Computed values

[DFT (r2SCAN)] tetragonal Ir₂Ti₂Sr (#139): reflectance trough wavelength = 400 nm, reflectivity at the bottom of the spectral dip = 38 %
[r2SCAN+U] triclinic Fe₃₈O₃₉ (#2): formation energy per atom = -1.44 eV per atom
[DFT (r2SCAN)] orthorhombic CrNb₁₄Ti (#65): Cr NQCC (absolute value) = 1.47 MHz, position of the highest-frequency peak in the chromium NQR spectrum = 0.772 MHz
[DFT (r2SCAN)] trigonal Ni₂ScLaAs₂ (#164): volume per atom = 18.0 Å3/atom
[DFT (r2SCAN)] orthorhombic SnSc₂O (#62) (remark: metallic, and in good metals electrons carry most of the heat): ratio of bulk modulus to shear modulus = 2.10, longitudinal acoustic velocity = 5.22 km s⁻¹, S-wave velocity VS = 2.82 km s⁻¹, mean acoustic wave velocity = 3.14 km s⁻¹, characteristic Debye temperature Θ = 348 K, glass limit of κ_lat = 0.83 W/(m K)
[hybrid DFT (HSE06)] monoclinic Hg₃FrCl₇ (#12): calculated smallest valence-to-conduction band separation at the same k-point = 3.54 eV, calculated band gap with SOC = 3.42 eV, calculated spin-orbit-corrected direct band-gap energy = 3.48 eV
[r2SCAN+rVV10] triclinic C₉H₈F₇NSi (#2): electron m* at 4° relative to the a axis = 4.1 m₀, electron mass 8° off the [11̄1̄] direction = 9.7 m₀, electron mass 12° off the [011̄] direction = 46 m₀
[DFT (r2SCAN)] MgPd5In2 (I4/mmm) (remark: elastically unstable): C11 = 226 GPa, C12 = 55.3 GPa, C13 = 117 GPa, C33 = 192 GPa, C44 = 62.4 GPa, C66 = -7.4 GPa
[DFT (r2SCAN)] tetragonal Al₃Pd₁₂Mo (#123): distance between the nearest palladium and aluminum atoms = 2.65 Å, distance between the nearest molybdenum and palladium atoms = 2.73 Å, closest Pd–Pd contact distance = 2.73 Å
[r2SCAN+rVV10] CaCuBi2 (P4/nmm): distance between the nearest copper and bismuth atoms = 2.72 Å, closest Bi–Bi contact distance = 3.20 Å, distance between the nearest calcium and copper atoms = 3.24 Å
[DFT (r2SCAN)] Nb3W13 (Amm2): imaginary part of the dielectric constant due to interband transitions at 3 eV = 20, imaginary part of the dielectric constant due to interband transitions at 5 eV = 22
[r2SCAN+rVV10] Ag2HgGeTe4 (I-4): C11 = 58.1 GPa, C12 = 40.1 GPa, C13 = 41.3 GPa, C33 = 55.4 GPa, C44 = 19.0 GPa, C66 = 19.4 GPa
[DFT (r2SCAN)] Zr2Ru (P4/mmm): CIELAB lightness L* = 79, colour parameter a* = 0.00, colour coordinate b* = 2, colour coordinate C* (CIELAB) = 2
[r2SCAN shifted to the HSE06 gap] orthorhombic GaBiO₃ (#26): long-wavelength refractive index = 2.23, electronic dielectric constant = 4.96, refractive index at 589 nm = 2.30, long-wavelength birefringence = 0.128, Δn(589 nm) = 0.144, reciprocal dispersive power = 24
[r2SCAN+rVV10] Tl2ZrSe3 (P21/m): distance between the nearest zirconium and selenium atoms = 2.59 Å, distance between the nearest thallium and selenium atoms = 3.08 Å
[hybrid DFT (HSE06)] monoclinic C₂₀H₂₂O₄ (#5): calculated E_gap = 2.87 eV
[r2SCAN+U+rVV10] monoclinic MnCuKCl₆ (#5): calculated E_gap = 1.03 eV
[DFT (r2SCAN)] tetragonal Sn₂Pd₇Y (#139): average atomic basin volume of yttrium from Bader analysis = 13.2 Å^3, average atomic basin volume of palladium from Bader analysis = 19.4 Å^3, average atomic basin volume of tin from Bader analysis = 17.3 Å^3
[DFT (r2SCAN)] orthorhombic Au₆Mg₅ (#71): distance between the nearest magnesium and gold atoms = 2.70 Å
[r2SCAN shifted to the HSE06 gap] tetragonal PtAc₂RaO₅ (#127): long-wavelength refractive index = 2.18, electronic dielectric constant = 4.75, refractive index at 589 nm = 2.24, long-wavelength birefringence = 0.026, Δn(589 nm) = 0.029, reciprocal dispersive power = 26
[DFT (r2SCAN)] monoclinic Ga₃Rh₂Sc₂Ge (#8): ħω_p = 4.41 eV, root-mean-square Fermi velocity = 5.10 ×10⁵ m/s, bulk resistivity × electron mean free path = 13.5 ×10⁻¹⁶ Ω m², minimum plasma frequency = 3.66 eV, maximum plasma frequency = 5.08 eV, product of resistivity and electron mean free path along the most favourable axis = 9.96 ×10⁻¹⁶ Ω m²
[DFT (r2SCAN)] NaGeNbO5 (P21/c): ∂Eg/∂p = 5.8 meV/GPa, calculated change in band gap per unit volumetric strain = -0.42 eV, calculated V(∂Eg^dir/∂V) = -0.42 eV, modulus of hydrostatic compression = 73.5 GPa
[r2SCAN+rVV10] tetragonal AgCaSb₂ (#129): distance between the nearest silver and antimony atoms = 2.83 Å, closest Sb–Sb contact distance = 3.11 Å, distance between the nearest calcium and antimony atoms = 3.23 Å
[DFT (r2SCAN)] rhombohedral ZnPd₃Sb₈ (#148): average atomic basin volume of palladium from Bader analysis = 19.9 Å^3, average atomic basin volume of zinc from Bader analysis = 16.0 Å^3, average atomic basin volume of antimony from Bader analysis = 26.0 Å^3
[r2SCAN+rVV10 shifted to the HSE06 gap] triclinic C₁₀H₁₈O₃ (#2): refractive index at 589 nm in a direction 9° from the b axis = 1.57, n at 589 nm along the indicatrix axis 23° from the crystallographic c axis = 1.60, refractive index for 589 nm light polarised at an angle of 26° to the a-axis = 1.62
[DFT (r2SCAN)] NbMo4Cr (P4/mmm): reflectivity at 450 nm = 57 %, reflectivity at 550 nm = 61 %, reflectivity at 633 nm = 62 %, reflectivity at 650 nm = 63 %
[r2SCAN+rVV10] orthorhombic Pb₂As₃O₆Cl (#62): hole mass along the a-axis = 1.8 m₀, hole eff. mass (c direction) = 2.2 m₀, hole mass along the b-axis = 3.9 m₀
[r2SCAN+rVV10] monoclinic VAsTe₄ (#12): formation energy per atom = -0.19 eV per atom
[DFT (r2SCAN)] monoclinic Ni₂Sc₃Si₄ (#12): Ni-site Vzz = 2.03 ×10²¹ V/m², ηQ(Ni) = 0.47, Ni NQCC (absolute value) = 7.95 MHz, position of the highest-frequency peak in the nickel NQR spectrum = 4.12 MHz
[DFT (r2SCAN)] ErOsB2 (Pnma): closest B–B contact distance = 1.77 Å, distance between the nearest osmium and boron atoms = 2.23 Å, distance between the nearest erbium and boron atoms = 2.58 Å
[hybrid DFT (HSE06)] hexagonal PbMgNa₂ (#194): calculated band gap with SOC = 0.00 eV; vs lab value: band gap = 0 eV (metallic, no gap)
[DFT (r2SCAN)] hexagonal PdLaAs (#194): incompressibility = 99 GPa